First-principles data

Formula	Space group	Method	Remark	Result	lab value
As2Ca2Mn	Cmc2_1, orthorhombic	r2SCAN	-	maximum local magnetic moment 4.04 Bohr magnetons; saturation magnetic polarisation J_s 0.00 T; FM stabilisation energy against the most favourable competing order -113.3 meV per magnetic atom	-
LaNaO4V	P4/nmm, tetragonal	r2SCAN	-	maximum local magnetic moment 0.66 Bohr magnetons; saturation magnetic polarisation J_s 0.00 T; FM stabilisation energy against the most favourable competing order -68 meV per magnetic atom	-
EuN4P2	Ama2, orthorhombic	PBE	-	maximum local magnetic moment 6.66 Bohr magnetons; saturation magnetic polarisation J_s 0.94 T; FM stabilisation energy against the most favourable competing order 2 meV per magnetic atom	-
C15 CaNi2	Fd-3m, cubic	r2SCAN	-	maximum local magnetic moment 0.25 Bohr magnetons; saturation magnetic polarisation J_s 0.10 T; spin polarization ratio at the Fermi energy (absolute value) 16 %; FM stabilisation energy against the most favourable competing order 2.8 meV per magnetic atom	-
U3ON2	C2/m	r2SCAN	-	maximum local magnetic moment 1.63 Bohr magnetons; saturation magnetic polarisation J_s 0.00 T; spin polarization ratio at the Fermi energy (absolute value) 0.0 %; FM stabilisation energy against the most favourable competing order -23 meV per magnetic atom	-
NbFeAs	Pnma	r2SCAN	-	maximum local magnetic moment 2.60 Bohr magnetons; saturation magnetic polarisation J_s 0.00 T; spin polarization ratio at the Fermi energy (absolute value) 0.0 %; FM stabilisation energy against the most favourable competing order -34 meV per magnetic atom	-
CuFe2Na3O6	C2/m, monoclinic	r2SCAN+U	-	maximum local magnetic moment 4.00 Bohr magnetons; FM stabilisation energy against the most favourable competing order -6 meV per magnetic atom	-
CuF4Mn	P2_1/c, monoclinic	r2SCAN	-	maximum local magnetic moment 4.11 Bohr magnetons; saturation magnetic polarisation J_s 0.68 T; FM stabilisation energy against the most favourable competing order 3 meV per magnetic atom	-
CaMn3Te4	Fdd2	r2SCAN+rVV10	-	maximum local magnetic moment 4.42 Bohr magnetons; saturation magnetic polarisation J_s 0.00 T; FM stabilisation energy against the most favourable competing order -91 meV per magnetic atom	-
CrCsH8N2O8	I-42m, tetragonal	r2SCAN	the magnetic order is undecided	maximum local magnetic moment 1.06 Bohr magnetons; saturation magnetic polarisation J_s 0.06 T; FM stabilisation energy against the most favourable competing order 0.0 meV per magnetic atom	-
NaCa3ZrSe5	P-1	r2SCAN+rVV10	the magnetic order is undecided	maximum local magnetic moment 0.44 Bohr magnetons; saturation magnetic polarisation J_s 0.00 T; spin polarization ratio at the Fermi energy (absolute value) 0.0 %; FM stabilisation energy against the most favourable competing order 0.0 meV per magnetic atom	-
Cl6Cr2CsRb	P2_1, monoclinic	r2SCAN+rVV10	-	maximum local magnetic moment 3.39 Bohr magnetons; saturation magnetic polarisation J_s 0.00 T; FM stabilisation energy against the most favourable competing order -6 meV per magnetic atom	-
AgCaF6Gd	P-6, hexagonal	r2SCAN	the magnetic order is undecided	maximum local magnetic moment 6.88 Bohr magnetons; saturation magnetic polarisation J_s 0.00 T; FM stabilisation energy against the most favourable competing order 0.0 meV per magnetic atom	-
FeMn2Na3O6	C2/m, monoclinic	r2SCAN+U+rVV10	-	maximum local magnetic moment 3.96 Bohr magnetons; saturation magnetic polarisation J_s 0.00 T; FM stabilisation energy against the most favourable competing order -25 meV per magnetic atom	-
CoCuF6	C2/m, monoclinic	r2SCAN+U	-	maximum local magnetic moment 3.19 Bohr magnetons; saturation magnetic polarisation J_s 0.74 T	-
CoMnN2	Pna2_1, orthorhombic	r2SCAN	-	maximum local magnetic moment 2.34 Bohr magnetons; saturation magnetic polarisation J_s 0.00 T; spin polarization ratio at the Fermi energy (absolute value) 100 %	-
Ba2LaRuO6	C2/m	r2SCAN	-	maximum local magnetic moment 1.61 Bohr magnetons; saturation magnetic polarisation J_s 0.00 T; FM stabilisation energy against the most favourable competing order -33 meV per magnetic atom	ordered moment 1.96 μB (for Ru, give or take 0.1, by neutron diffraction)
CrKMnSe2	P4_2/mmc, tetragonal	r2SCAN	-	maximum local magnetic moment 3.99 Bohr magnetons; saturation magnetic polarisation J_s 0.00 T	-
CoCsO8S2	P-1, triclinic	r2SCAN+U	-	maximum local magnetic moment 3.05 Bohr magnetons; saturation magnetic polarisation J_s 0.00 T; FM stabilisation energy against the most favourable competing order -9 meV per magnetic atom	-
Ga3Sc5	Cmmm, orthorhombic	r2SCAN	-	maximum local magnetic moment 0.54 Bohr magnetons; saturation magnetic polarisation J_s 0.00 T; spin polarization ratio at the Fermi energy (absolute value) 0.0 %; FM stabilisation energy against the most favourable competing order -34 meV per magnetic atom	-
Th2UO6	P-3m1	r2SCAN+U	the magnetic order is undecided	maximum local magnetic moment 1.74 Bohr magnetons; saturation magnetic polarisation J_s 0.18 T; FM stabilisation energy against the most favourable competing order 0.0 meV per magnetic atom	-
Co5Lu	P6/mmm, hexagonal	r2SCAN	-	maximum local magnetic moment 1.87 Bohr magnetons; saturation magnetic polarisation J_s 1.16 T; spin polarization ratio at the Fermi energy (absolute value) 65 %	-
Co2O4Rb	I-4, tetragonal	HSE06	-	maximum local magnetic moment 3.03 Bohr magnetons; saturation magnetic polarisation J_s 0.09 T; FM stabilisation energy against the most favourable competing order -563 meV per magnetic atom	-
MnRhSn4	I422, tetragonal	r2SCAN	-	maximum local magnetic moment 3.51 Bohr magnetons; saturation magnetic polarisation J_s 0.00 T; spin polarization ratio at the Fermi energy (absolute value) 0.0 %; FM stabilisation energy against the most favourable competing order -29.1 meV per magnetic atom	-
Mn4Rh	I4/m, tetragonal	r2SCAN	-	maximum local magnetic moment 3.71 Bohr magnetons; saturation magnetic polarisation J_s 0.00 T; spin polarization ratio at the Fermi energy (absolute value) 0.0 %; FM stabilisation energy against the most favourable competing order -301 meV per magnetic atom	-
Be3Cl8CrHg	C2, monoclinic	r2SCAN+U	-	maximum local magnetic moment 3.33 Bohr magnetons; saturation magnetic polarisation J_s 0.00 T; FM stabilisation energy against the most favourable competing order -86 meV per magnetic atom	-
BaNpO3	Pnma, orthorhombic	PBE	-	maximum local magnetic moment 2.58 Bohr magnetons; saturation magnetic polarisation J_s 0.41 T; spin polarization ratio at the Fermi energy (absolute value) 100 %; FM stabilisation energy against the most favourable competing order 28 meV per magnetic atom	-
Ni3O6Rb	Cmcm, orthorhombic	r2SCAN+rVV10	the magnetic order is undecided	maximum local magnetic moment 0.80 Bohr magnetons; saturation magnetic polarisation J_s 0.00 T; FM stabilisation energy against the most favourable competing order -1 meV per magnetic atom	-
Ba2CoO6Ti	P-3m1, trigonal	r2SCAN+U	-	maximum local magnetic moment 1.03 Bohr magnetons; saturation magnetic polarisation J_s 0.00 T; FM stabilisation energy against the most favourable competing order -1 meV per magnetic atom	-
CrF2KO	P4/mmm, tetragonal	PBE	-	maximum local magnetic moment 2.36 Bohr magnetons; saturation magnetic polarisation J_s 0.53 T; spin polarization ratio at the Fermi energy (absolute value) 100 %; FM stabilisation energy against the most favourable competing order 75 meV per magnetic atom	-
Ag3FeO4	C2/m, monoclinic	r2SCAN+U	-	maximum local magnetic moment 4.00 Bohr magnetons; saturation magnetic polarisation J_s 0.00 T; FM stabilisation energy against the most favourable competing order -11.5 meV per magnetic atom	-
IrNa4O4	I4/m, tetragonal	r2SCAN+rVV10	-	maximum local magnetic moment 1.16 Bohr magnetons; saturation magnetic polarisation J_s 0.00 T; FM stabilisation energy against the most favourable competing order -10 meV per magnetic atom	-